DFT results

[DFT (PBEsol)] InGa₃As₄ in P3m1: atomic volume = 24.1 Å3/atom
[DFT-LDA] CsGa₇ in R3̄m, +2% uniaxial strain along [0001]: D(E) averaged from about 0.4 eV below to about 0.4 eV above E_F = 0.207 states/eV per atom, strain energy per atom = 2.353 meV/atom, stress along the uniaxial loading direction (positive for tension) = 1.659 GPa
[DFT-LDA] HgMnSeTe in P3m1 (remark: without LO-TO splitting): maximum zone-center phonon frequency (no LO-TO splitting) = 208 cm^-1
[PET-MAD-S 1.6 (machine-learned potential)] Ta₂O₅ in Pmm2, +1% biaxial strain in the (001) plane: atomic volume = 12.6 Å3/atom [observed: unstrained Ta2O5 (Pmmm): volume = 12.73 Å³/atom (diffraction)]
[r2SCAN meta-GGA] InAlO₃ in P6₃/mmc, +1.5% biaxial strain in the (0001) plane, other dimensions held: average nearest-neighbor distance = 1.951 Å, shortest O nearest-neighbour distance = 1.885 Å, first-shell O bond distance (max.) = 1.906 Å
[DFT (PBEsol)] SnPtS3Se, sheet (remark: doubtful): ionisation energy = 6.21 eV
[CHGNet 0.3.0 (machine-learned potential)] ZrN in P6₃/mmc, -1% biaxial strain in the (0001) plane (remark: without LO-TO splitting): maximum zone-center phonon frequency (no LO-TO splitting) = 471 cm^-1
[DFT (PBE)] CsTlFBr in P4mm: CBM effective mass = 0.46 m₀
[DFT (PBEsol)] InVO₄ in I4₁/a, -0.75% uniaxial strain along [110]: CBM effective mass = 1.11 m₀
[DFT (PBE)] AgCuZrS₃ in Cmcm (remark: doubtful): reciprocal of the direction-averaged inverse hole effective mass = 0.522 m₀
[MACE-MPA-0 (machine-learned potential)] Fe₇Pt in Im3̄m: formation energy per atom = -0.02 eV atom⁻¹
[PBE+D3(BJ)] Mo₂V₂Se₃Te₅, ultrathin sheet: lattice parameter a = 3.307 Å, unit-cell parameter b = 6.172 Å, average nearest-neighbor distance = 2.622 Å, z_max − z_min of the atomic positions = 10.37 Å
[DFT (PBEsol)] LiCo₂AlO₄ in C2/m: net magnetic moment μ = 0.75 Bohr magnetons per atom
[MACE-MPA-0 (machine-learned potential)] ScLuO₃ in R3̄c: elastic stiffness coefficient c44 = 59.17 GPa
[DFT (PBEsol)] hedenbergite (CaFeSi₂O₆), -2% biaxial strain in the (100) plane: first-shell O bond distance (max.) = 1.687 Å, out-of-plane strain ε_⊥ for the (100) orientation = 1.495 %
[DFT (PBE)] Ni₂PAsS₂ in P2₁: shortest As nearest-neighbour distance = 2.309 Å, first-shell As bond distance (max.) = 2.391 Å
[PET-OMat-S (machine-learned potential)] CaZnCd₂F₈ in Immm: lowest zone-centre optic mode frequency (negative when imaginary) = -37.04 cm^-1
[rev-vdW-DF2] Ge₂Y₂Te₅ in P3̄m1: formation energy per atom = -0.79 eV atom⁻¹
[DFT (PBE)] MoPI in P6̄m2, at 1.5 GPa: calculated energy band gap = 0.00 eV
[DFT (PBE)] NbZrC₂ in P4/nmm (remark: doubtful): D(E) averaged from about 0.2 eV below to about 0.2 eV above E_F = 0.334 states/eV per atom
[PBE+D3] SnO, ultrathin sheet, +0.8% biaxial strain in its plane: conduction band minimum below the vacuum level = 2.84 eV
[DFT (PBEsol)] In₃GaN₄ in P3m1: incompressibility = 144 GPa
[DFT (PBEsol)] B2 RuAl in Pm-3m: formation energy per atom = -0.63 eV atom⁻¹ [observed: formation enthalpy = -120 kJ/mol]
[r2SCAN meta-GGA] ThTi₂O₆ in C2/m: ε_s = 31.0
[PBE0+D3(BJ)-ATM] Ga₂AlAs₂Sb in P3m1: calculated energy band gap = 1.29 eV
[DFT (PBE)] ZnSeO₄ in F4̄3m: atomic volume = 17.3 Å3/atom
[DFT (PBE)] GeSnN₂ in R3̄m, at 5 GPa: atomic volume = 12.7 Å3/atom
[r2SCAN meta-GGA] Na₉Sn₄ in Cmcm: formation energy per atom = -0.24 eV atom⁻¹
[vdW-DF-cx] RuMo2 in I4/mmm: atomic volume = 14.9 Å3/atom
[DFT (PBE)] Mn2Sb in P-62m: atomic volume = 16.3 Å3/atom [observed: Mn2Sb (P4/nmm): volume = 18.17 Å³/atom (diffraction)]
[DFT (PBEsol)] LaAlInN₃ in P3m1 (remark: doubtful): mean electronic dielectric constant ε_∞ = 10.03, polarization-averaged long-wavelength refractive index = 3.167
[r2SCAN meta-GGA] PbCdTe₂ in R3̄m, +1.2% uniaxial strain along [0001]: strain energy per atom = 0.650 meV/atom, stress along the uniaxial loading direction (positive for tension) = 0.560 GPa